Calculated properties

Crystal; Space group; System; Theory; Theoretical smallest direct gap [eV]; measured
PbGeO₂; Cm; at the lattice parameters of SnGeO₂; DFT-LDA; 1.486; -
Pb₂ZrSnO₆; Amm2; -; SCAN; 2.899; -
AlBAs₂; R3m; +3% strain applied along the [0001] axis; PBE0@PBE; 2.003; -
ThGeO4; I41/amd; -1% uniaxial strain along [100]; HSE06 hybrid DFT; 5.965; -
InGaS2; R3m; +2% biaxial strain in the (0001) plane, other dimensions held; DFT-LDA; 0.427; -
ordered InTe₀.₁₂₅S₀.₁₂₅Se₀.₇₅; R3m; -3% biaxial strain parallel to (0001); HSE06@PBE; 1.500; -
Ga2TeSe; R3m; -; PBEsol+D3; 0.244; GaTe0.5Se0.5 (alloy, monoclinic, C2/m): band gap = 1.8 eV (nanostructure, photoluminescence)
H4InNF4; I4/mcm; -; DFT-LDA; 3.971; -
anatase titania; I4₁/amd; under biaxial strain of +1.5% in the (001) plane, other dimensions fixed; DFT (PBEsol); 2.348; unstrained TiO2 (anatase, I41/amd): smallest direct gap = 3.98 eV (experiment quoted from earlier work)
ZrO2; Pca21; -; r2SCAN meta-GGA; 4.526; ZrO2 (monoclinic, P21/c): smallest direct gap = 5.3 eV (electron energy loss spectroscopy)
LuAgS₂; I4₁/amd; -; r2SCAN meta-GGA; 2.928; -
ordered In₀.₂₅Ga₀.₂₅Al₀.₅P₀.₂₅As₀.₇₅; Amm2; -; HSE06@PBE; 1.226; -
scheelite-type HfSiO4; I41/a; -; DFT-LDA; 4.887; -
ordered Hf₀.₅Zr₀.₂₅Ti₀.₂₅O₂; I4̄2m; +3% biaxial strain parallel to (001); r2SCAN0; 5.934; -
ScBiAl2O6; R3; -1.6% uniaxial strain along [1-100]; GLLB-SC; 5.269; -
ordered K₀.₅Li₀.₅HTe; Pm; -1.6% strain applied along the [001] axis; HSE06@PBE; 3.091; -